First-principles data

- ScP3O9 (scandium metaphosphate) (Cc): r²SCAN bulk elastic modulus 47 GPa
- Zr3MnPd12 (P4/mmm): r²SCAN bulk elastic modulus 177 GPa
- La3Sc4Ga4 (Immm): r²SCAN bulk elastic modulus 58 GPa
- Y3Rh3Ga8 (Immm): r²SCAN bulk elastic modulus 105 GPa
- BaCa2PtO5 (Immm): r²SCAN bulk elastic modulus 130 GPa
- Sc5BS4 (I4/m): r²SCAN bulk elastic modulus 102 GPa
- CrCoRuGe (F-43m): r²SCAN bulk elastic modulus 225 GPa
- NaPb2IO6 (P2_1/c): r²SCAN bulk elastic modulus 65 GPa
- AgTeF6 (P-31c): r²SCAN bulk elastic modulus 6 GPa
- Mg15Zr (P-6m2): r²SCAN bulk elastic modulus 43 GPa
- La8Ge3PTe4 (R-3m): r²SCAN+rVV10 bulk elastic modulus 61 GPa
- CsDyCdTe3 (Cmcm): r²SCAN+rVV10 bulk elastic modulus 22 GPa
- La4Ni2GaGe4 (C2/m): r²SCAN bulk elastic modulus 76 GPa
- Ca4Au3Ga (Pmm2): r²SCAN bulk elastic modulus 48 GPa
- CuS2 (copper disulfide) (Pnnm): r²SCAN bulk elastic modulus 87 GPa [lab value: CuS2 (Pa-3): bulk modulus 99 GPa (powder, synchrotron X-ray diffraction in a diamond anvil cell to 29.6 GPa)]
- NdScO3 (neodymium scandate) (Pnma): r²SCAN bulk elastic modulus 174 GPa
- Y3Al4 (Immm): r²SCAN bulk elastic modulus 69 GPa
- TiNb6Rh2 (C2/m): r²SCAN bulk elastic modulus 194 GPa
- MAX-phase Ta2GaC: r²SCAN bulk elastic modulus 211 GPa
- Ba2ScTaS6 (P2_1/c): r²SCAN bulk elastic modulus 76 GPa
- Sc3O (P6_3/mcm): r²SCAN bulk elastic modulus 87 GPa
- La2Pt4InSn (P-3m1): r²SCAN bulk elastic modulus 108 GPa
- BaPdGa6 (P4/mmm): r²SCAN bulk elastic modulus 68 GPa
- C-type neodymium(III) oxide: r²SCAN bulk elastic modulus 133 GPa [lab value: Nd2O3 (P-3m1): bulk modulus 136 GPa (powder, high-pressure equation of state)]